Computed values

Compound & Symmetry & Case & Functional & Remark & Result & lab value \\
\hline
GeMoSi & I4mm & $\mathrm{O_{i}}^{0}$ defect, simulation box of 27 atoms & GGA-PBEsol & - & density of states within about 0.4 eV of the Fermi energy 0.179 states/eV per atom & - \\
ZrTiGeSi3 & C2 & - & r²SCAN & - & density of states within about 0.4 eV of the Fermi energy 0.341 states/eV per atom & - \\
HfRh3 & Pm-3m & Sc substituting for Hf, 1 in 8 & GGA-PBEsol & - & density of states within about 0.4 eV of the Fermi energy 0.915 states/eV per atom & - \\
CGeSi$_{2}$ & P-4m2 & $\mathrm{C_{Ge}}^{0}$ defect, simulation box of 32 atoms & PBE+D3(BJ) & - & density of states within about 0.4 eV of the Fermi energy 0.164 states/eV per atom & - \\
ordered Hf$_{0.125}$Ti$_{0.875}$Si & Pm & $\mathrm{Al_{Si}}$ defect (site 8 of 8), doped with 12.5% aluminum & GGA-PBEsol & - & density of states within about 0.4 eV of the Fermi energy 0.423 states/eV per atom & - \\
InVP2I2 & P-6m2 & Se substituting for I, 1 in 8 & PBE+D3(BJ) & - & density of states within about 0.4 eV of the Fermi energy 0.534 states/eV per atom & - \\
TiReSi & P-62m & neutral Si vacancy (6-fold site), 27-atom cell & r²SCAN & - & density of states within about 0.4 eV of the Fermi energy 0.524 states/eV per atom & - \\
AlCMo$_{4}$P$_{2}$ & P-3m1 & - & LDA & - & density of states within about 0.4 eV of the Fermi energy 0.770 states/eV per atom & - \\
titanium(IV) selenide & - & free-standing 2D crystal & RPBE+SOC & - & density of states within about 0.4 eV of the Fermi energy 0.275 states/eV per atom & - \\
ordered NiSe$_{0.5}$S$_{0.5}$ & P3m1 & $\mathrm{B_{S}}$ defect, 1 out of 9 & GGA-PBEsol & - & density of states within about 0.4 eV of the Fermi energy 0.621 states/eV per atom & - \\
Ge$_{2}$HfSi$_{6}$Zr$_{3}$ & C2 & - & GGA-PBEsol & - & density of states within about 0.4 eV of the Fermi energy 0.328 states/eV per atom; energy relative to the composition-weighted average of Hf$_{2}$GeSi$_{3}$ and Zr$_{2}$GeSi$_{3}$ in their C2 forms -0.252 meV per atom & - \\
MnP-type PdGe & Pnma & - & r²SCAN & - & density of states within about 0.4 eV of the Fermi energy 0.259 states/eV per atom & - \\
MnO$_{4}$V & Cmmm & - & PBE+U & - & density of states within about 0.4 eV of the Fermi energy 0.230 states/eV per atom; degree of spin polarisation around E$_{F}$ 99.97 %; maximum spin magnetic moment on a single atom 3.225 μB & - \\
Co$_{2}$MnMoP$_{2}$ & Pmn2$_{1}$ & - & GGA-PBEsol & - & density of states within about 0.4 eV of the Fermi energy 0.784 states/eV per atom; degree of spin polarisation around E$_{F}$ 5.16 %; maximum spin magnetic moment on a single atom 2.589 μB & - \\
O$_{6}$ReW & P4/mmm & - & BLYP & doubtful & density of states within about 0.4 eV of the Fermi energy 0.172 states/eV per atom & - \\
delta-hafnium(III) nitride & - & $\mathrm{v_{N}}^{0}$ defect, simulation box of 32 atoms & r²SCAN & - & density of states within about 0.4 eV of the Fermi energy 0.311 states/eV per atom & - \\
Ta2VC3 & I4/mmm & - & GGA-PBEsol & - & density of states within about 0.4 eV of the Fermi energy 0.421 states/eV per atom; arithmetic mean of the Voigt and Reuss shear moduli 221.3 GPa; VRH-averaged elastic modulus E 542.0 GPa; second-order elastic constant C$_{11}$ 641.1 GPa; second-order elastic constant C$_{12}$ 252.9 GPa; second-order elastic constant C$_{13}$ 121.8 GPa & - \\
CoPd & R-3m & - & GGA-PBEsol & - & density of states within about 0.4 eV of the Fermi energy 1.188 states/eV per atom; degree of spin polarisation around E$_{F}$ -69.46 %; maximum spin magnetic moment on a single atom 1.868 μB & CoPd (alloy, Fm-3m): ordered moment 2 μB (for Co, neutron diffuse scattering) \\
SbTa$_{3}$ & Pm-3n & - & GGA-PBEsol & - & density of states within about 0.4 eV of the Fermi energy 0.457 states/eV per atom & - \\
CrFeN2 & P3m1 & S substituting for N (next to 1 Cr and 3 Fe), 25% S & MS2 & - & density of states within about 0.4 eV of the Fermi energy 0.454 states/eV per atom; degree of spin polarisation around E$_{F}$ 0.29 %; net spin magnetisation per cell 4.851 μB; maximum spin magnetic moment on a single atom 1.859 μB & - \\
MoNbS$_{2}$Se$_{2}$ & P-6m2 & - & rev-vdW-DF2 & doubtful & density of states within about 0.4 eV of the Fermi energy 0.429 states/eV per atom & - \\
Ga$_{2}$NP & R3m & - & GGA-PBEsol & - & density of states within about 0.4 eV of the Fermi energy 0.071 states/eV per atom & - \\
β-tantalum heminitride & - & $\mathrm{Sb_{Ta}}$ defect, doped with 16.7% antimony & LDA & - & density of states within about 0.4 eV of the Fermi energy 0.376 states/eV per atom & - \\
S$_{2}$SeSn$_{2}$Te & P1 & $\mathrm{As_{S}}$ defect (site 4 of 4), 1 out of 8 & r2SCAN+D3(BJ) & - & density of states within about 0.4 eV of the Fermi energy 0.236 states/eV per atom & - \\